Calculated properties

When zinc-blende SrO [F-43m] is calculated with r2SCAN+U, the V/N is 21.8 A^3/atom. In the lab, SrO (Fm-3m) shows a volume of 17.18 Å³/atom (diffraction).

We ran RPBE on Ta$_{5}$Ge$_{3}$ [I4/mcm, tetragonal] (remark: −2.42 eV on another face) and found that its O adsorption energy (RPBE) is -3.017 eV.

When Sr$_{2}$CdAs$_{2}$ [Cmc2$_{1}$, orthorhombic] is calculated with r2SCAN meta-GGA, the density ρ is 5.02 g cm⁻³, the decomposition energy ΔE$_{d}$ (compound minus competing phases) is -77 meV/atom and the E$_{coh}$ is 3.23 eV atom⁻¹.

When TbScGe [I4/mmm, tetragonal] is calculated with r2SCAN meta-GGA, the ΔH$_{f}$ is -0.85 eV atom⁻¹.

When Cr$_{2}$SiO$_{4}$ [Fddd, orthorhombic] is calculated with HSE06 hybrid DFT, the calculated minimum vertical gap between the valence and conduction bands is 3.98 eV, the density ρ is 4.17 g cm⁻³ and the decomposition energy ΔE$_{d}$ (compound minus competing phases) is 49 meV/atom.

We ran r2SCAN meta-GGA on interstitial Zn in YCo(CN)6 [P63/mmc] and found that its E$_{b}$ of one added Zn atom is -1.30 eV, its intercalation voltage for one added Zn atom is -0.65 V, its ΔV$_{rel}$(Zn_i) is -0.5 Å^3 and its change in total magnetic moment of the cell on adding one Zn atom is 0.00 μB.

When a neutral Ga vacancy in GaAlTe2 [P-6m2] (Ga-rich) is calculated with r2SCAN meta-GGA, the formation enthalpy is 1.99 eV.

We ran PBE0 on BaSr$_{2}$O$_{3}$ [P-3m1, trigonal] and found that its ΔH$_{f}$ is -2.71 eV atom⁻¹.

When ZnTiNb$_{2}$O$_{8}$ [P2, monoclinic] is calculated with r2SCAN meta-GGA, the G is 63 GPa and the Young's modulus of elasticity is 169 GPa.

When the Nd$_{2}$BC(20-1) surface [C2/m, monoclinic] is calculated with vdW-DF3-opt2, the electron work function is 3.38 eV.

We ran r2SCAN meta-GGA on CsCl-type GdAl [Pm-3m, cubic] and found that its V/N is 24.0 A^3/atom.

When Bi$_{6}$UO$_{12}$ [R-3, rhombohedral] is calculated with r2SCAN meta-GGA, the density ρ is 8.96 g cm⁻³, the decomposition energy ΔE$_{d}$ (compound minus competing phases) is -13 meV/atom and the E$_{coh}$ is 4.55 eV atom⁻¹.